DFT results

Q: What does MS0 give for InBi in P4/nmm (biaxially strained by -2.4% in the (100) plane)?
A: The volume is 29 A^3/atom.
When unstrained InBi (P4/nmm) is measured, the volume is 29.88 Å³/atom (diffraction).